{"formula": "C2F6O3", "sg": "P-1", "xc": "r²SCAN+D3(BJ)", "lattice constant a [Å]": 4.742, "lattice constant b [Å]": 7.378, "lattice constant c [Å]": 7.863, "density [g/cm³]": 2.304, "mean distance to the nearest neighbour [Å]": 1.346, "shortest distance from O to its first shell of neighbours [Å]": 1.390}
{"formula": "SrAg2Sn2", "sg": "I4/mmm", "xc": "r2SCAN", "lattice constant a [Å]": 4.712, "lattice constant c [Å]": 11.56, "density [g/cm³]": 6.994, "mean distance to the nearest neighbour [Å]": 2.950, "experimental value": "a = 4.67, c = 11.73 Å (single crystal, single-crystal X-ray diffraction)"}